- MgCl2 (space group P4_2/mnm), Te on the Cl site, 1-in-16 doping, with -1% equibiaxial strain parallel to (001): PET-OMat-S+D3(BJ) (machine-learned potential) ΔE_sub 3.9 eV
- AlInN2 (space group P-4m2): MACE-MPA-0 (machine-learned potential) volume 13 Å³/atom
- Mo4S6SeTe (space group P3m1), neutral Se self-interstitial, 36-atom cell, μi = μi(pure element): PBE+D3(BJ) formation energy E_f 1.5 eV
- WN (space group P63mc), (11-20) surface, 4.3 Å film: GGA-PBEsol mean nearest-neighbour distance 1.951 Å, film thickness measured between the outermost atomic centers 3.120 Å, shortest interatomic distance d_min 1.923 Å
- ZnMgO2 (space group P3m1), neutral Zn-on-Mg antisite (site 2 of 2), 32-atom cell, μi = μi(pure element): GGA-PBEsol formation energy E_f 2.4 eV
- Al5GaN6 (space group Cm), neutral vacant Al site (site 4 of 5), 36-atom cell, μi = μi(pure element): PET-OMat-S (machine-learned potential) formation energy E_f 9.4 eV
- Nb2WCN2 (space group Amm2), neutral Nb vacancy (next to 2 C and 4 N), 30-atom cell: GGA-PBEsol density of states within about 0.4 eV of the Fermi energy 0.232 states/eV per atom
- (001) Sn4Pt surface (space group Ccce), slab thickness = 9.6 Å: GGA-PBEsol E_surf 0.8 J m⁻²
- ilmenite NbLiO3: GGA-PBE (remark: doubtful: it includes the strain energy of another functional's geometry) heat of formation -2.5 eV per atom [experiment: NbLiO3 (rhombohedral, R3c): formation enthalpy -1342 kJ/mol (powder, 298 K, oxide melt solution calorimetry with thermochemical cycle)]
- Au4Mn (space group I4/m): r²SCAN density of states within about 0.2 eV of the Fermi energy 0.283 states/eV per atom, electron spin polarization in an energy window around EF -5.26 %, largest atomic spin magnetic moment 4.168 Bohr magnetons [experiment: ordered moment 4.15 μB (for Mn, ordered alloy)]
- FePS3, sheet: LAK (remark: doubtful: it includes the strain energy of another functional's geometry) heat of formation -0.4 eV per atom
- (010) GaIn2As3 surface (space group Cc), slab thickness = 19.0 Å: GGA-PBE electron affinity 4.3 eV
- CoZrH3 (space group Cmcm), Ni on the Co site, 25% Ni doping: GGA-PBE density of states within about 0.4 eV of the Fermi energy 0.390 states/eV per atom, electron spin polarization in an energy window around EF -6.31 %, total spin moment ms of the cell 1.81 Bohr magnetons, largest atomic spin magnetic moment 0.579 Bohr magnetons
- (010) monoclinic KO3Cl surface, slab thickness = 16.8 Å: r2SCAN+D3(BJ) computed lowest direct band-gap energy E_dir 5.744 eV [experiment: bulk KO3Cl (P21/m): band gap 8.0 eV (reflection and photoemission yield spectra)]
- In4La3Ge (space group I4/mcm): GGA-PBEsol volume 27 Å³/atom
- Nb4TiCN4 (space group C2/m), neutral C self-interstitial, 30-site supercell: GGA-PBEsol density of states within about 0.4 eV of the Fermi energy 0.380 states/eV per atom
- marcasite-type CrSb2: GGA-PBE (remark: not the ground state) density of states within about 0.2 eV of the Fermi energy 0.477 states/eV per atom, electron spin polarization in an energy window around EF -6.70 %, largest atomic spin magnetic moment 2.816 Bohr magnetons [experiment: ordered moment 1.94 μB (marcasite, for Cr, neutron diffraction)]
- NiGe, (001) slab, thickness t ≈ 12 Å: GGA-PBE WF 4.4 eV
- NbTaK2O6 (space group P4/mmm), Ti on the Ta site, 1 out of 4: LDA (remark: doubtful) ΔE_sub 2.1 eV
- NbSi5C6 (space group P3m1), B substituting for C (site 3 of 6), 16.7% B: r²SCAN density of states within about 0.4 eV of the Fermi energy 0.051 states/eV per atom
- (110) ZnNiMn2 surface (space group P4/mmm), slab thickness = 6.2 Å: GGA-PBE mean nearest-neighbour distance 2.509 Å, film thickness measured between the outermost atomic centers 4.251 Å, shortest interatomic distance d_min 2.407 Å
- TiWO4 (space group Pmma): PET-MAD-S 1.6 (machine-learned potential) minimum optical phonon frequency ω_min at the Γ point (imaginary modes negative) -56.39 cm⁻¹
- (10-10) AlCd surface (space group R-3m), slab thickness = 3.4 Å: PBEsol+D3(BJ) (remark: doubtful: it includes the strain energy of another functional's geometry) E_surf 1.1 J m⁻²
- (111) antifluorite Li2Te surface, slab thickness = 7.4 Å: PBE+D3(BJ)+SOC electron affinity 1.5 eV
- (11-20) CuPt-ordered Ga2PAs surface (space group R3m), slab thickness = 8.0 Å: PET-OMAD-S (machine-learned potential) E_surf 0.7 J m⁻²
- CV2 (space group P-3m1): GGA-PBEsol volume 11 Å³/atom [experiment: CV2 (Pbcn): volume 10.99 Å³/atom (diffraction)]
- (100) TlCu2Se2 surface (space group I4/mmm), slab thickness = 5.7 Å: GGA-PBEsol WF 5.2 eV
- (010) orthorhombic Mo2C surface, slab thickness = 9.0 Å: LDA (remark: doubtful: it includes the strain energy of another functional's geometry) E_surf 3.5 J m⁻²
- Ti3Sc4O12 (space group R-3): LDA (remark: doubtful: it includes the strain energy of another functional's geometry) heat of formation -3.6 eV per atom
- (001) TiLaGe2 surface (space group Cmcm), slab thickness = 4.1 Å: GGA-PBEsol E_surf 1.4 J m⁻²
- wurtzite InP (space group P63mc), (10-10) surface, 3.6 Å film: LDA valence band maximum below the vacuum level 5.4 eV [experiment: InP (phase not stated): ionisation energy 5.69 eV (photothreshold)]
- C1b MnNiSb: LDA (remark: doubtful: the average over energy may be far from the value at the Fermi level itself, and can even change the other way) electron spin polarization in an energy window around EF 92.12 %